Calculated properties

1. TlCaPO₄·6H₂O (#31): r²SCAN+rVV10 V/N 10.0 A^3/atom
2. Rb₂Te₃ (#62): r²SCAN+rVV10 V/N 40.0 A^3/atom [lab value: volume 40.83 Å³/atom (diffraction)]
3. La₂SnSi₂ (#127): r²SCAN+rVV10 V/N 25.4 A^3/atom
4. Fe₃CrV₄O₁₆ (#5): r²SCAN+U V/N 12.0 A^3/atom
5. Co8Si (I4/mmm): r²SCAN V/N 10.8 A^3/atom
6. ordered CaHg₀.₅Cd₀.₅S₂ (#121): HSE V/N 28.3 A^3/atom
7. Pd5HgZn2 (I4/mmm): r²SCAN+rVV10 V/N 14.8 A^3/atom
8. Sr₂Ag₃In (#8): r²SCAN V/N 26.6 A^3/atom